DFT results

- SiO2 (Ibam, orthorhombic), under 6 GPa: rVV10 (remark: doubtful: it relaxed to a cell whose proportions differ from the given one's by over 8%; without LO-TO splitting) maximum zone-center phonon frequency (no LO-TO splitting) 1009 1/cm; vs observed: SiO2 (rutile (stishovite), P42/mnm) at ambient pressure: highest zone-centre phonon = 967 cm⁻¹ (Raman scattering)